Computed values

Crystal	Symmetry	Method	Remark	Formation energy [eV/atom]	experiment
Cu$_3$AsSe$_4$	Pmn2$_1$, No. 31	DFT-r2SCAN	doubtful: it includes the strain energy of another functional's geometry	-0.18	Cu3AsSe4 (I-42m): formation enthalpy -150 kJ/mol (at 298 K, by electromotive force measurements)
C$_6$F$_8$O$_4$	P-1, No. 2	r²SCAN+D3(BJ)	-	-1.39	-